Calculated properties

## cubic platinum (Pt) (#225), +2% uniaxial strain along [111]
DFT (r2SCAN) results
lattice parameter a: 3.947 angstrom
density ρ: 21.08 g/cm3
average nearest-neighbor distance: 2.765 angstrom
minimum distance from Pt to its nearest neighbors: 2.765 angstrom
longest Pt–neighbour distance in the first coordination sphere: 2.817 angstrom
strain averaged over the two transverse directions: -0.739 %
experimental value: unstrained Pt (cubic, Fm-3m): a = 3.92 Å; unstrained Pt (fcc, Fm-3m): density = 21.47 g/cm³

## tetragonal FeRh2Pb (#139)
DFT (r2SCAN) results
lattice parameter a: 4.177 angstrom
cell length c: 7.178 angstrom
density ρ: 12.43 g/cm3
average nearest-neighbor distance: 2.753 angstrom
Pb–neighbour distance averaged over the 12 closest atoms: 2.820 angstrom

## orthorhombic Cd3ZnS2Te2 (#25)
DFT (r2SCAN) results
lattice parameter a: 4.299 angstrom
b-axis length: 4.351 angstrom
cell length c: 12.13 angstrom
density ρ: 5.284 g/cm3
average nearest-neighbor distance: 2.601 angstrom

## tetragonal Ti3NbPt2 (#123)
DFT (r2SCAN) results
lattice parameter a: 3.242 angstrom
cell length c: 9.193 angstrom
density ρ: 10.77 g/cm3
average nearest-neighbor distance: 2.742 angstrom
Pt–neighbour distance averaged over the 14 closest atoms: 2.931 angstrom

## rhombohedral In2Au3Sb5 (#160)
DFT-PBEsol results
lattice parameter a: 4.450 angstrom
cell length c: 53.75 angstrom
density ρ: 7.724 g/cm3
average nearest-neighbor distance: 2.684 angstrom

## InAl2NP2 (Imm2), -1.5% biaxial strain in the (001) plane
DFT (r2SCAN) results
lattice parameter a: 3.713 angstrom
b-axis length: 10.89 angstrom
cell length c: 5.343 angstrom
density ρ: 3.761 g/cm3
average nearest-neighbor distance: 2.090 angstrom
minimum distance from P to its nearest neighbors: 2.342 angstrom

## InGaAlVAs4 (Pm), +0.8% uniaxial strain along [100]
DFT (r2SCAN) results
lattice parameter a: 7.084 angstrom
b-axis length: 4.093 angstrom
cell length c: 7.136 angstrom
density ρ: 4.774 g/cm3
average nearest-neighbor distance: 2.485 angstrom
minimum distance from As to its nearest neighbors: 2.447 angstrom

## trigonal Rb2LiRhBr6 (#164), +3% uniaxial strain along [11-20]
DFT (r2SCAN) results
lattice parameter a: 7.380 angstrom
cell length c: 6.420 angstrom
density ρ: 4.091 g/cm3
average nearest-neighbor distance: 2.746 angstrom
longest Rb–neighbour distance in the first coordination sphere: 3.805 angstrom
strain averaged over the two transverse directions: -0.602 %

## orthorhombic K2NaLiSSe (#25), -0.5% biaxial strain in the (100) plane
DFT (r2SCAN) results
lattice parameter a: 4.565 angstrom
b-axis length: 4.530 angstrom
cell length c: 7.299 angstrom
density ρ: 2.411 g/cm3
average nearest-neighbor distance: 2.894 angstrom
minimum distance from K to its nearest neighbors: 3.234 angstrom

## tetragonal K2MgGeO4 (#82)
DFT (r2SCAN) results
lattice parameter a: 5.666 angstrom
cell length c: 7.690 angstrom
density ρ: 3.216 g/cm3
average nearest-neighbor distance: 2.027 angstrom
K–neighbour distance averaged over the 4 closest atoms: 2.731 angstrom

## trigonal Ti6O (#162), +2% biaxial strain in the (11-20) plane
DFT (r2SCAN) results
lattice parameter a: 5.159 angstrom
cell length c: 4.821 angstrom
density ρ: 4.619 g/cm3
average nearest-neighbor distance: 2.099 angstrom
minimum distance from Ti to its nearest neighbors: 2.080 angstrom
longest Ti–neighbour distance in the first coordination sphere: 2.113 angstrom
experimental value: unstrained Ti6O (P-31m): a = 5.13, c = 4.74 Å (diffraction)

## orthorhombic TaNb3N4 (#35)
DFT (r2SCAN) results
lattice parameter a: 5.758 angstrom
b-axis length: 5.898 angstrom
cell length c: 5.107 angstrom
density ρ: 9.875 g/cm3
average nearest-neighbor distance: 2.221 angstrom

## monoclinic yttrium digermanate (Y2Ge2O7) (#12), -1% biaxial strain in the (001) plane
hybrid DFT (HSE06) results
lattice parameter a: 6.905 angstrom
b-axis length: 9.067 angstrom
cell length c: 5.013 angstrom
density ρ: 4.706 g/cm3
average nearest-neighbor distance: 1.832 angstrom
minimum distance from Ge to its nearest neighbors: 1.742 angstrom

## B8 magnesium telluride, +0.5% biaxial strain in the (0001) plane
DFT (r2SCAN) results
lattice parameter a: 4.229 angstrom
cell length c: 6.847 angstrom
density ρ: 4.756 g/cm3
average nearest-neighbor distance: 2.982 angstrom
minimum distance from Mg to its nearest neighbors: 2.982 angstrom
longest Mg–neighbour distance in the first coordination sphere: 2.982 angstrom
experimental value: unstrained MgTe (phase not stated): density = 3.86 g/cm³

## monoclinic Zr6Al2GaC3 (#12), -2% biaxial strain in the (001) plane
DFT (r2SCAN) results
lattice parameter a: 5.637 angstrom
b-axis length: 9.762 angstrom
cell length c: 7.516 angstrom
density ρ: 5.862 g/cm3
average nearest-neighbor distance: 2.459 angstrom
minimum distance from Zr to its nearest neighbors: 2.275 angstrom

## triclinic ScTe2 (#2)
DFT (r2SCAN) results
lattice parameter a: 4.156 angstrom
b-axis length: 5.844 angstrom
cell length c: 8.033 angstrom
density ρ: 5.348 g/cm3
average nearest-neighbor distance: 2.865 angstrom
⟨dNN⟩ for Te: 2.839 angstrom

## orthorhombic TaAl2 (#65)
DFT (r2SCAN) results
lattice parameter a: 3.912 angstrom
b-axis length: 12.30 angstrom
cell length c: 3.968 angstrom
density ρ: 8.169 g/cm3
average nearest-neighbor distance: 2.721 angstrom

## orthorhombic indium(II) sulfide (InS) (#58), +1% biaxial strain in the (001) plane
DFT (r2SCAN) results
lattice parameter a: 4.743 angstrom
b-axis length: 10.78 angstrom
cell length c: 3.952 angstrom
density ρ: 4.829 g/cm3
average nearest-neighbor distance: 2.537 angstrom
minimum distance from S to its nearest neighbors: 2.537 angstrom
experimental value: InS (orthorhombic, Pnnm): a = 4.451, b = 10.65, c = 3.946 Å (single crystal, 275 K, single-crystal X-ray diffraction, on the paper's own axes); unstrained InS (Pnnm): density = 5.18 g/cm³

## Heusler Co2MnSb (Fm-3m)
DFT (r2SCAN) results
lattice parameter a: 5.974 angstrom
density ρ: 9.179 g/cm3
average nearest-neighbor distance: 2.587 angstrom
minimum distance from Co to its nearest neighbors: 2.587 angstrom
longest Co–neighbour distance in the first coordination sphere: 2.587 angstrom

## tetragonal aluminium thiophosphate (AlPS4) (#82)
DFT (r2SCAN) results
lattice parameter a: 5.591 angstrom
cell length c: 8.707 angstrom
density ρ: 2.272 g/cm3
average nearest-neighbor distance: 2.085 angstrom
minimum distance from P to its nearest neighbors: 2.048 angstrom
longest P–neighbour distance in the first coordination sphere: 2.048 angstrom

## trigonal In2NP (#156), at 1.5 GPa
DFT (r2SCAN) results
lattice parameter a: 3.823 angstrom
cell length c: 18.97 angstrom
density ρ: 5.700 g/cm3
average nearest-neighbor distance: 2.277 angstrom
minimum distance from N to its nearest neighbors: 2.149 angstrom
longest N–neighbour distance in the first coordination sphere: 2.279 angstrom

## cubic Rb3KH4 (#221)
DFT (r2SCAN) results
lattice parameter a: 5.929 angstrom
density ρ: 2.386 g/cm3
average nearest-neighbor distance: 2.965 angstrom
Rb–neighbour distance averaged over the 6 closest atoms: 2.965 angstrom

## cubic In3BN4 (#215), at 9 GPa
DFT (r2SCAN) results
lattice parameter a: 4.570 angstrom
density ρ: 7.154 g/cm3
average nearest-neighbor distance: 1.807 angstrom
minimum distance from B to its nearest neighbors: 1.615 angstrom
longest B–neighbour distance in the first coordination sphere: 1.615 angstrom
relative volume variation: -4.510 %

## orthorhombic Si2CN4 (#41), +0.5% biaxial strain in the (001) plane
DFT (r2SCAN) results
lattice parameter a: 5.495 angstrom
b-axis length: 13.99 angstrom
cell length c: 4.840 angstrom
density ρ: 2.216 g/cm3
average nearest-neighbor distance: 1.493 angstrom
minimum distance from Si to its nearest neighbors: 1.696 angstrom
experimental value: Si2CN4 (Aea2): a = 5.44, b = 13.58, c = 4.81 Å (powder, diffraction, on the paper's own axes)